DFT results

crystal  symmetry  case  method  result  observed
VRbBr$_{6}$  #216  +1.5% uniaxial deformation along [001]  HSE06 hybrid DFT  calculated band gap 1.33 eV  -
NiO  R-3m  +1.5% uniaxial strain along [1-100], other dimensions held  PBEsol+SOC  calculated band gap 0.68 eV  unstrained NiO (R-3m): band gap = 4.0 eV (powder, O K-edge x-ray emission and absorption)
Na$_{2}$K$_{2}$PoSe  #129  -  HSE06 hybrid DFT  mean electron mass 0.21 m_e  -
ZnPbTe$_{2}$  #160  -  optB88-vdW  hole mass (harmonic mean over directions) 0.419 m_e  -